## Bi4Si3O12 (I-43d)
revPBE+D3 results
elastic constant C33: 146 GPa
elastic constant C44: 50.0 GPa
elastic constant C66: 50.0 GPa

## B1 AgCl
MS2 results
elastic constant C33: 67.3 GPa
elastic constant C44: 4.5 GPa
elastic constant C66: 4.5 GPa
experiment: C44 = 6.18 GPa (single crystal, 300 K)

## Mn3Sn (P63/mmc)
BLYP results
elastic constant C33: 134 GPa
elastic constant C44: 43.6 GPa
elastic constant C66: 33.6 GPa
experiment: C33 = 165.3 GPa (hexagonal kagome, antiferromagnetic, single crystal, 300 K, resonant ultrasound spectroscopy), C44 = 52 GPa (hexagonal kagome, antiferromagnetic, single crystal, 300 K, resonant ultrasound spectroscopy), C66 = 50.8 GPa (hexagonal kagome, antiferromagnetic, single crystal, 300 K, resonant ultrasound spectroscopy)

## V (Im-3m)
MS2 results
elastic constant C33: 270 GPa
elastic constant C44: 3.0 GPa
elastic constant C66: 3.0 GPa
experiment: C44 = 42.5 GPa (single crystal, 293 K, ultrasonic)

## Ca4LaO(BO3)3 (Cm)
MS2 results
elastic constant C33: 157 GPa
elastic constant C44: 33.1 GPa
elastic constant C66: 49.2 GPa

## L12 Al3Sc
rev-vdW-DF2 results
elastic constant C33: 183 GPa
elastic constant C44: 69.9 GPa
elastic constant C66: 69.9 GPa

## rock-salt ZrN (Fm-3m)
rVV10 results
elastic constant C33: 506 GPa
elastic constant C44: 111 GPa
elastic constant C66: 111 GPa
experiment: C44 = 138 GPa (rock salt)

## orthorhombic PbCsBr3 (Pnma)
r2SCAN+D3 results
elastic constant C33: 19.4 GPa
elastic constant C44: 6.2 GPa
elastic constant C66: 7.3 GPa

## cubic SnMg2
AM05 results
elastic constant C33: 76.4 GPa
elastic constant C44: 33.0 GPa
elastic constant C66: 33.0 GPa
experiment: C44 = 36.6 GPa (300 K)

## trippkeite (CuAs2O4)
vdW-DF-cx results
elastic constant C33: 143 GPa
elastic constant C44: 6.2 GPa
elastic constant C66: 24.1 GPa

## YAB (YAl3(BO3)4) (R32)
optB86b-vdW results
elastic constant C33: 258 GPa
elastic constant C44: 68.5 GPa
elastic constant C66: 87.2 GPa
experiment: C33 = 270.9 GPa (295 K, ultrasonic pulse-echo), C44 = 74.9 GPa (295 K, ultrasonic pulse-echo)

## rocksalt LiCl
HSEsol results
elastic constant C33: 65.0 GPa
elastic constant C44: 27.2 GPa
elastic constant C66: 27.2 GPa
experiment: C44 = 24.95 GPa (single crystal, 300 K)